First-principles data

compound & symmetry & system & theory & result & experiment \\
\hline
Nb2FeB2 & P4/mbm & - & DFT-r2SCAN & net moment 0.00 μB per atom & - \\
α-Mg₂SiO₄ & - & - & r2SCAN+rVV10 & net moment 0.00 μB per atom & - \\
CuCrS₂ & R3m, #160 & - & DFT-HSE06 & calculated least direct gap 2.21 eV & CuCrS2 (R3m): smallest direct gap = 1.21 eV (nanostructure, UV-vis-NIR absorption) \\
V₅Se₈ & C2/m, #12 & - & DFT-r2SCAN & shear modulus 43 GPa; Young's modulus 105 GPa & - \\
Mo₃Mn₃B₄ & Amm2, #38 & - & DFT-r2SCAN & energy of formation -0.44 eV per atom & - \\
CaPtSi & Pnma, #62 & - & DFT-r2SCAN & density 7.82 g/cm³; energy above competing phases 61 meV/atom; cohesive energy 5.15 eV/atom; states at Fermi level 0.44 per eV per atom & - \\
Fe6CoGe & R-3m & (01-18) surface & DFT-r2SCAN & surface energy 2.17 J/m² & - \\
Lu6Ge4O17 & P2/c & - & DFT-r2SCAN & net moment 0.00 μB per atom & - \\
HCl phase III & - & - & r2SCAN+rVV10 & volume 18.0 Å³ per atom & volume = 19.77 Å³/atom (diffraction) \\
SrGa₂Te₄ & Cccm, #66 & - & r2SCAN+rVV10 & calculated band gap 0.67 eV & SrGa2Te4 (I4/mcm): band gap = 0.93 eV (powder, 295 K, diffuse reflectance) \\
Zn3Te2S & Cc & - & DFT-HSE06 & calculated least direct gap 2.34 eV & - \\
half-Heusler ScPdSb & - & - & the RPA on a second structure type (on r2SCAN's orbitals) & relative energy of the ZrBeSi-type form by the RPA 233 meV per atom; absolute RPA energy difference from the ZrBeSi-type form 233 meV per atom & - \\